{"compound": "ScHf3", "space_group": "P63/mmc", "method": "r²SCAN", "spin polarization of the current (negative for minority spin) [%]": 0.00, "smallest principal plasma frequency [eV]": 3.08, "ħω_p (largest principal component) [eV]": 3.31, "resistivity scaling figure of merit ρ0 × λ [10⁻¹⁶ Ω m²]": 19.3, "ρ0λ along the optimal transport axis [10⁻¹⁶ Ω m²]": 16.5, "product of bulk resistivity and mean free path along the least favourable axis [10⁻¹⁶ Ω m²]": 21.1}
{"compound": "As2SO6", "space_group": "P21212", "measured": "volume 14.31 Å³/atom (diffraction)", "method": "HSE06+D3", "volume [Å3/atom]": 14.0}
{"compound": "ZrNbO4F", "space_group": "Cc", "method": "HSE06", "calculated minimum direct band gap [eV]": 4.82, "calculated energy gap including spin-orbit interaction [eV]": 4.75}
{"compound": "Hf3SnO8", "space_group": "P2", "method": "r²SCAN", "ΔEf [eV atom⁻¹]": -3.29}
{"compound": "PdAg3", "space_group": "I4/mmm", "method": "Meep, on r2SCAN", "polarization contrast ratio of the wire grid at a wavelength of 365 nm [dB]": 18.6, "transmittance of the wire-grid polarizer at 365 nm [%]": 63}
{"compound": "LaSc3Te6", "space_group": "C2", "system": "temperature: 300", "method": "Boltzmann equation in r2SCAN", "direction-averaged lattice contribution to the thermal conductivity at 300 K from Boltzmann transport theory at the r2SCAN level [W m-1 K-1]": 1.60, "r2SCAN phonon thermal conductivity κph in the direction of poorest heat conduction at 300 K [W m-1 K-1]": 1.05, "ratio of largest to smallest principal lattice thermal conductivity at 300 K from the phonon Boltzmann equation at the r²SCAN level": 1.84, "mean ratio of phonon line width to phonon frequency at 300 K (DFT-BTE, r2SCAN) [%]": 3.37, "relative coherence contribution to the lattice thermal conductivity at 300 K (BTE, r2SCAN) [%]": 10.91}
{"compound": "YRhIn2", "space_group": "Cmcm", "system": "NSP calculation", "method": "r2SCAN+rVV10", "volume [Å3/atom]": 21.4}
{"compound": "Ag2CrF8", "space_group": "P-1", "method": "r²SCAN", "max. atomic moment [Bohr magnetons]": 1.56, "μ0M [T]": 0.15}
{"compound": "Y4Ge2N", "space_group": "I4/mmm", "system": "(001) surface", "method": "r²SCAN", "surface formation energy [J/m2]": 0.87}
{"compound": "Cd3Zr2O7", "space_group": "Cmc21", "method": "r²SCAN", "crystallographic density Dx [g cm⁻³]": 6.68, "E_hull (compound itself excluded from the hull) [meV per atom]": 48, "cohesive energy [eV atom⁻¹]": 5.32}
{"compound": "Cu2MgSnTe4", "space_group": "I-42m", "method": "r²SCAN", "lattice thermal conductivity along the most conductive direction at 300 K (BTE, r2SCAN) [W m-1 K-1]": 6.43, "r2SCAN isotope effect P = (κ_pure − κ_nat)/κ_nat on the lattice thermal conductivity at 300 K [%]": 1.7}
{"compound": "CsLiZnS2", "space_group": "I-4m2", "method": "DD-r2SCANH with spin-orbit coupling", "lowest direct band-to-band transition energy minus band gap in DD-r2SCANH [eV]": 0.00}
{"compound": "Fe3NiN", "space_group": "Pm-3m", "system": "gap: HSE06", "method": "r2SCAN, with independent particles", "film thickness required to reach an optical density of 3 at 193 nm [nm]": 60, "real part of the film's complex refractive index at 193 nm": 1.73, "optical constant k of the film at 193 nm": 1.78}
{"compound": "2H-TaSe2", "space_group": "P63/mmc", "measured": "plasma energy 0.746 eV (along c, from the spectral weight below 2,000 cm⁻¹, by infrared reflectivity, on a single crystal)", "method": "r2SCAN, from the optical spectrum", "ħω_p (Drude) [eV]": 2.80}
{"compound": "Zn3Al2Te6", "space_group": "R3", "method": "r²SCAN", "static k value": 9.9}
{"compound": "Cs2Te3", "space_group": "Cmc21", "method": "DD-RSH-CAM with spin-orbit coupling", "calculated E_gap [eV]": 1.36}
{"compound": "Na2AuSb", "space_group": "Cmcm", "method": "r²SCAN", "crystallographic density Dx [g cm⁻³]": 5.89, "E_hull (compound itself excluded from the hull) [meV per atom]": -52, "cohesive energy [eV atom⁻¹]": 2.58}
{"compound": "cubic pyrochlore Y2Ge2O7", "method": "r²SCAN", "ΔEf [eV atom⁻¹]": -2.85}
{"compound": "YGaTeO6", "space_group": "P-31c", "method": "r²SCAN", "lattice thermal conductivity along the most conductive direction at 300 K (BTE, r2SCAN) [W m-1 K-1]": 11.61}
{"compound": "Ca2Ir2O7", "space_group": "Fd-3m", "method": "r²SCAN", "crystallographic density Dx [g cm⁻³]": 7.24, "E_hull (compound itself excluded from the hull) [meV per atom]": -13, "cohesive energy [eV atom⁻¹]": 5.28, "electronic density of states at the Fermi level N(EF) [per eV per atom]": 0.44}
{"compound": "Mg3(BO3)2", "space_group": "Pnnm", "method": "a photodiode's simulation (drift-diffusion, with HSE06's gap and AMSET on r2SCAN's bands)", "efficiency-bandwidth product [GHz]": 0.00, "QE at 193 nm [%]": 0.00}
{"compound": "zinc blende GaAs", "system": "temperature: 300", "measured": "thermal conductivity 0.46 W/(cm K) (300 K)", "method": "PBEsol", "largest principal value of the PBEsol BTE lattice thermal conductivity tensor at 300 K [W m-1 K-1]": 38.03, "orientation-averaged κph at 300 K with all elements monoisotopic, from PBEsol Boltzmann transport [W m-1 K-1]": 38.73, "four-phonon scattering fraction for heat-carrying phonons at 300 K (BTE, PBEsol) [%]": 11.8, "phonon mean free path at 50% cumulative lattice thermal conductivity at 300 K (BTE, PBEsol) [nm]": 245.0, "a-axis lattice thermal conductivity at 300 K (BTE, PBEsol) [W m-1 K-1]": 38.03, "κL along b at 300 K (BTE, PBEsol) [W m-1 K-1]": 38.03}
{"compound": "Ho2Mo2C3", "space_group": "C2/m", "method": "r²SCAN", "crystallographic density Dx [g cm⁻³]": 9.07, "E_hull (compound itself excluded from the hull) [meV per atom]": -58, "electronic density of states at the Fermi level N(EF) [per eV per atom]": 0.22}
{"compound": "LaCu3", "space_group": "Pnma", "method": "r²SCAN", "shear modulus [GPa]": 22, "Young's modulus E [GPa]": 62}